Simulation summary

- L12 Pt3Ti: r²SCAN (remark: doubtful) average DOS within approximately ±0.2 eV of the Fermi level 0.385 states/eV per atom, mean magnitude of the group velocity on the Fermi surface 2.657 10⁵ m/s
- GaB5N3P3 [P-6m2]: optB88-vdW cell volume per atom 13.5 Å^3/atom
- AlVN2H [P-6m2], +2% biaxial strain in the (0001) plane, other dimensions held: PBEsol net spin moment 0.15 Bohr magnetons per atom
- MoHf2ZrSi8 [C222]: PET-OMAD-S (machine-learned potential) cell volume per atom 15.2 Å^3/atom
- Fe3NiO [Pm-3m], on the lattice of Fe3NiN: PBEsol (remark: doubtful) net spin moment 1.56 Bohr magnetons per atom
- B2 iron rhodium: PBEsol cell volume per atom 13.2 Å^3/atom [lab value: volume = 13.41 Å³/atom (diffraction)]
- ordered Sn0.5Ge0.5Te, sheet: PBEsol electron effective mass m* 0.11 m₀
- ordered TiMo0.5W0.5Fe4 [P3m1]: PBEsol (remark: doubtful) formation enthalpy -0.20 eV per atom
- TaNb3As2P2 [Cm]: MACE-MPA-0 (machine-learned potential) compression modulus 197 GPa
- BaMg4La [F-43m]: PBEsol lattice parameter a 8.928 angstrom, crystallographic density Dx 3.486 g/cm^3, mean NN distance 3.315 angstrom
- ordered W0.5Mo0.5Te2, sheet, uniaxial Δa/a0 = -1%, with a the shortest lattice vector: PBE (remark: doubtful: it includes the strain energy of another functional's geometry) elastic strain energy 3.581 meV per atom
- HfSiC2 [P3m1]: PBE formation enthalpy -0.15 eV per atom
- ordered PbS0.25Se0.75 [R-3m], +2% uniaxial strain parallel to [11-20]: PBEsol cell volume per atom 27.9 Å^3/atom
- PbAg2GeSe4 [I-4]: PBE+D3(BJ) calculated minimum direct energy gap 1.007 eV
- calcium hydride bromide, sheet: PBEsol E_vac − E_VBM 6.75 eV
- yttrium orthoniobate [P-4m2], P = 5 GPa: r²SCAN (remark: doubtful) electron effective mass m* 0.68 m₀